Calculated properties

crystal  space group  experiment  theory  result
AgMn2InTe4  I-42m  -  MS0  largest local spin magnetic moment μ_spin 4.341 μB
Ta2Pt  P4/nmm  -  HSE06  DOS near EF (about ±0.4 eV) 0.616 states/eV per atom; maximum phonon frequency at Γ (simulation cell) 189.9 1/cm
wurtzite zinc telluride  P63mc  volume 27.59 Å³/atom (diffraction)  vdW-DF3-opt1  average volume per atom 28.2 Å³/atom
Mg3ZnO4  P-43m  -  PET-OMat-S (machine-learned potential)  Tr(κL)/3 at 300 K 36.83 W/(m·K); direction-averaged lattice contribution to the thermal conductivity at 300 K with every element isotopically pure 39.96 W/(m·K)